Within optB88-vdW, MnTe3 (P21/m) is found to have a net magnetic moment μ of 0.6 Bohr magnetons per atom.
BiTl2FeO6 (P1) (120° spin spiral) was studied in DFT-PBEsol, where its net magnetic moment μ equals 0.0 Bohr magnetons per atom.
Within DFT (LDA), VPt2Se3Te3 (P3m1) is found to have a net magnetic moment μ of 0.2 Bohr magnetons per atom.
Ag3Mn3VTe8 (R-3m) was studied in DFT-PBEsol, where its net magnetic moment μ equals 0.9 Bohr magnetons per atom.
Within optPBE-vdW, Hf6MnAsP (P-6) (↑↓↑↓ spin stacking of (10-10) planes) (remark: doubtful) is found to have a net magnetic moment μ of 0.0 Bohr magnetons per atom.
Al4Co5 (I4/mmm) was studied in GAM, where its net magnetic moment μ equals 0.7 Bohr magnetons per atom.
Within DFT-HSE06, GdAu2Pb (Fm-3m) is found to have a net magnetic moment μ of 1.8 Bohr magnetons per atom.
Within DFT-r2SCAN, Cr3GaC2 (P63/mmc) (under uniaxial strain of -0.5% in the [11-20] direction) is found to have a net magnetic moment μ of 0.7 Bohr magnetons per atom.
Mg2Fe3In (R-3m) was studied in DFT (LDA), where its net magnetic moment μ equals 1.0 Bohr magnetons per atom.
Experimentally, Ni0.5Mn0.5Al (alloy, Pm-3m) has a saturation moment per atom of 0.385 μB (4 K, vibrating sample magnetometry). Within r2SCAN+rVV10, MnNiAl2 (P4/mmm) is found to have a net magnetic moment μ of 0.7 Bohr magnetons per atom.
Within DFT (LDA), SrMnSn3 (Pm-3m) (remark: not the ground state) is found to have a net magnetic moment μ of 0.0 Bohr magnetons per atom.
Hf2CoMg (F-43m) was studied in WC, where its net magnetic moment μ equals 0.2 Bohr magnetons per atom.
Within WC, FePt2Ga (I4/mmm) (-2% uniaxial strain along [001]) is found to have a net magnetic moment μ of 0.8 Bohr magnetons per atom.
Within BEEF-vdW, Hf4Mn (Ibam) (-1% isotropic strain within the (001) plane) is found to have a net magnetic moment μ of 0.1 Bohr magnetons per atom.
FeIn2S4 (I-4) was studied in HSE12, where its net magnetic moment μ equals 0.6 Bohr magnetons per atom.
Within DFT-HSE06, Nb2MnSe4 (C2/m) (↑↓↑↓ spin stacking of (110) planes) is found to have a net magnetic moment μ of 0.0 Bohr magnetons per atom.
CeAgAuGa2 (P4/nmm) was studied in DFT-PBEsol, where its net magnetic moment μ equals 0.1 Bohr magnetons per atom.
Mo3Co2Cu3 (R32) (using the Mo3Rh2Cu3 cell parameters) was studied in MS1, where its net magnetic moment μ equals 0.3 Bohr magnetons per atom.
Within BEEF-vdW, NiCo4Ge2 (R-3m) (-0.75% isotropic strain within the (0001) plane) is found to have a net magnetic moment μ of 0.3 Bohr magnetons per atom.
Within DFT-PBEsol, LaCrO4 (I41/a) (spins alternating (001) planes) is found to have a net magnetic moment μ of 0.0 Bohr magnetons per atom.
Ru3RhCo6 (P3m1) (under uniaxial strain of +4.5% in the [1-100] direction) was studied in DFT-r2SCAN, where its net magnetic moment μ equals 1.1 Bohr magnetons per atom.
Within DFT-r2SCAN, HfMn3Ga8 (P3m1) is found to have a net magnetic moment μ of 0.9 Bohr magnetons per atom.
FeCu3C6N6 (P-31m) (-1.5% biaxial strain in the (11-20) plane) was studied in DFT-r2SCAN, where its net magnetic moment μ equals 0.1 Bohr magnetons per atom.
FeAu (R-3m) (ferromagnetic) was studied in DFT-r2SCAN, where its net magnetic moment μ equals 1.5 Bohr magnetons per atom.
CrNi6Pb (P4/mmm) was studied in DFT (LDA), where its net magnetic moment μ equals 0.2 Bohr magnetons per atom.
Within r2SCAN+rVV10, TiMn2Te6 (C2/m) ([010], [001] shear strain component = +4.5%) is found to have a net magnetic moment μ of 0.7 Bohr magnetons per atom.
In experiments on VCoSb (C1b, F-43m), the saturation moment per atom is 0.06 μB (annealed at 850 C, weak itinerant ferromagnet, static magnetization). half-Heusler VCoSb (up-up-down-down spin configuration) was studied in DFT (LDA), where its net magnetic moment μ equals 0.0 Bohr magnetons per atom.
Within HSE03, HfFePd6 (P4/mmm) (remark: not the ground state) is found to have a net magnetic moment μ of 0.6 Bohr magnetons per atom.
TlCrF6 (R-3) (+0.75% biaxial strain in the (0001) plane) was studied in SOGGA11-X, where its net magnetic moment μ equals 0.4 Bohr magnetons per atom.
Within MS1, VRuFe2 (P4/mmm) (remark: doubtful) is found to have a net magnetic moment μ of 0.7 Bohr magnetons per atom.
Within DFT-r2SCAN, HfCrAl6 (P4/mmm) (parallel spins) is found to have a net magnetic moment μ of 0.3 Bohr magnetons per atom.
Within rev-vdW-DF2, ordered VS0.5Se1.5 (Pmm2) is found to have a net magnetic moment μ of 0.3 Bohr magnetons per atom.